First-principles data

Ca3Tb7Ga2Si4 (C2) by r²SCAN (remark: 4f moments left out) → net magnetic moment μ 0.06 μ_B/atom
WRbN<sub>2</sub> (Fd-3m) by r²SCAN → rigidity modulus 17 GPa, modulus of elasticity 48 GPa
rocksalt NaH by diffusion Monte Carlo on cohesion (with LDA's fixed nodes, against r2SCAN) → ΔE<sub>coh</sub> (DMC − DFT) 0.03 eV atom⁻¹
EuCu4P3 (P4/mmm) by r²SCAN → rigidity modulus 57 GPa, modulus of elasticity 146 GPa
CuLaOSe (P4/nmm) by HSE06 → E<sub>f</sub> -2.20 eV atom⁻¹
Sm2Mg3Cd (No. 166) by the Hubbard-I limit (on PBEsol, with multiplets scaled to measurement) → unoccupied 4f state energy measured from the Fermi energy 0.42 eV, valency of the lanthanide ion within Hubbard-I 3
SbO<sub>2</sub> (P4<sub>2</sub>/mnm) by r²SCAN → density 6.28 g cm⁻³, decomposition energy (negative if stable) 290 meV per atom, cohesive energy of the solid 3.95 eV atom⁻¹, density of states at the Fermi energy 0.30 per eV per atom [experiment: SbO2 (phase not stated): density = 6.64 g/cm³ (artificial, from specific gravity), cohesive energy = 4.1853 eV per atom (0 K)]
GaNa<sub>2</sub>H<sub>5</sub> (I-42d) by r²SCAN → density 1.78 g cm⁻³, decomposition energy (negative if stable) 29 meV per atom, cohesive energy of the solid 2.25 eV atom⁻¹
IrK<sub>4</sub>O<sub>4</sub> (C2/m) by HSE06 → theoretical min. direct gap 2.44 eV
thortveitite-type Mn<sub>2</sub>P<sub>2</sub>O<sub>7</sub> by HSE06 → theoretical min. direct gap 5.09 eV
KI<sub>2</sub> (I4/mmm) by HSE06 → theoretical min. direct gap 2.09 eV
SnCa<sub>2</sub>O<sub>4</sub> (Pbam) by HSE06 → theoretical VBM–CBM gap 4.50 eV [experiment: band gap = 5.05 eV]
AgCsF<sub>6</sub> (R-3) by r²SCAN → F<sub>2</sub> release energy 0.65 eV per molecule, weight fraction released as F<sub>2</sub> in the first step 10.7 %
Os<sub>2</sub>LaB<sub>2</sub>C (I4/mmm) by PBE → volume per atom 13.3 Å³/atom
RuFeBa<sub>2</sub>O<sub>6</sub> (I4/mmm), double counting: following, kelvin: 600 by PBEsol+DMFT at 600 K, paramagnetic → paramagnetic DFT+DMFT gap 0.4 eV, largest long-lived local moment of the paramagnet along a single axis from dynamical mean-field theory 4.6 μ_B, largest equal-time local moment ⟨m_z²⟩^(1/2) from dynamical mean-field theory (DMFT) 4.65 μ_B
CaSO<sub>4</sub> (Cmcm) by PBE → bulk modulus K 59 GPa [experiment: bulk modulus = 54 GPa (anhydrite)]